Simulation summary

- magnesium thallium selenide MgTl2Se4 (P-42m), on the lattice of MgIn2Se4: r2SCAN mean nearest-neighbour distance 2.598 Å, average distance from the Tl site to its 4 nearest neighbors 2.662 Å
- magnesium mercury zinc telluride Mg2HgZnTe4 (Pmm2): PBEsol ΔE_f -0.53 eV/atom
- L12 Pt3Ge (Pm-3m): rev-vdW-DF2 computed VBM–CBM gap 0.00 eV
- Fe2NaIO6 (R3): r2SCAN+rVV10 hole conductivity effective mass (directional harmonic mean) 1.440 mₑ, largest on-site spin moment 3.890 μB
- Ga2Na2S2TeSe (Pm), on the lattice of In2Ga2S2TeSe: HSE06 computed minimum direct band gap 1.606 eV
- yttrium scandium aluminum nitride YSc2AlN4 (R-3m): revM11 computed VBM–CBM gap 6.77 eV
- hexagonal-diamond Ge (P63/mmc), +0.8% biaxial strain in the (0001) plane: r2SCAN atomic volume 23.1 A^3/atom; vs experiment: unstrained Ge (Fd-3m): volume = 22.63 Å³/atom (diffraction)
- cerium iron silicide CeFe2Si2 (I4/mmm): LDA+U atomic volume 14.5 A^3/atom
- ScAg2Si2 (I4/mmm): PBEsol+U+SOC density of states N(E) averaged over approximately E_F ± 0.2 eV 0.267 states/eV per atom
- HfReB2 (Amm2): rSCAN density of states N(E) averaged over approximately E_F ± 0.2 eV 0.404 states/eV per atom, Fermi-surface average of v_F 4.630 10⁵ m/s
- indium aluminum antimonide InAl4Sb5 (Imm2): r2SCAN+D3(BJ) (remark: doubtful: it includes the strain energy of another functional's geometry) ΔE_f -0.21 eV/atom
- Ti4Pd (I4/mmm): r2SCAN atomic volume 16.5 A^3/atom
- intermetallic VWTiRu (F-43m): PET-OMAD-S (machine-learned potential) atomic volume 14.2 A^3/atom
- yttrium indium selenide YInSe3 (R3m): rev-vdW-DF2 unit-cell parameter a 4.145 Å, length of lattice vector c 28.81 Å, volumetric mass density 5.120 g cm⁻³, mean nearest-neighbour distance 2.668 Å
- GaAlP2O8 (Cm), on the lattice of AlGaV2O8: PBEsol computed minimum direct band gap 2.100 eV
- sodium scandium silver chloride NaScAg2Cl6 (R3): r2SCAN unit-cell parameter a 6.770 Å, length of lattice vector c 18.09 Å, volumetric mass density 3.445 g cm⁻³, mean nearest-neighbour distance 2.554 Å, d_min(Ag–first shell) 2.636 Å, longest Ag bond length in the first coordination shell 2.949 Å
- RbSrH2F (P4/mmm): AFQMC energy of cohesion 3.097 eV/atom
- TiMnCoSn (F-43m), -1.5% biaxial strain in the (001) plane: HSE06 atomic volume 13.2 A^3/atom
- yttrium scandium tungsten oxide Y5ScWO12 (P1): HSE06 ΔE_f -3.46 eV/atom
- zirconium disulfide (ZrS2) (P63mc): LDA atomic volume 21.3 A^3/atom
- intermetallic LaAu2ZnAl (I-4m2): PBEsol+D3 density of states N(E) averaged over approximately E_F ± 0.2 eV 0.675 states/eV per atom
- intermetallic TaRuBi (F-43m): r2SCAN+rVV10 computed minimum direct band gap 1.168 eV
- intermetallic Rh2In3 (P-3m1), -1.6% uniaxial strain along [0001]: SCAN+rVV10 computed VBM–CBM gap 0.00 eV
- LiNaClBr (Pmm2): PBEsol maximum zone-centre phonon frequency ω_max of the modelled cell 325.2 1/cm, ΔH_mix relative to Li2ClBr (P-4m2) and Na2ClBr (P-4m2) 10.14 meV per atom
- RuGe2Al6 (P-62m): r2SCAN volumetric mass density 4.588 g cm⁻³, mean nearest-neighbour distance 2.541 Å, unit-cell parameter a 6.793 Å, length of lattice vector c 3.696 Å, average distance from the Ge site to its 9 nearest neighbors 2.746 Å
- intermetallic Ca2RhNiZn (Cm): HSE06 density of states N(E) averaged over approximately E_F ± 0.4 eV 0.336 states/eV per atom
- SnW2S3Se3 (Cm), +1.6% biaxial strain in the (001) plane: PET-OMat-S+D3(BJ) (machine-learned potential) wavenumber of the lowest-lying optical phonon at the Brillouin zone centre (negative if imaginary) 55.32 1/cm
- barium platinum selenide Ba2PtSe (R-3m): LDA computed VBM–CBM gap 1.42 eV
- Ag5In (R32): r2SCAN+SOC ΔE_f -0.04 eV/atom
- intermetallic Ti3Au2Pb (P4/mmm): r2SCAN unit-cell parameter a 3.117 Å, length of lattice vector c 11.51 Å, volumetric mass density 11.05 g cm⁻³, mean nearest-neighbour distance 2.878 Å, mean Pb–neighbor distance (12 nearest neighbors) 3.117 Å
- ScInCu2Se3S (P1): r2SCAN+SOC computed VBM–CBM gap 1.18 eV
- beryllium mercury sulfide BeHgS2 (Cm), +1.5% biaxial strain in the (001) plane, other dimensions held: HLE17 computed VBM–CBM gap 1.79 eV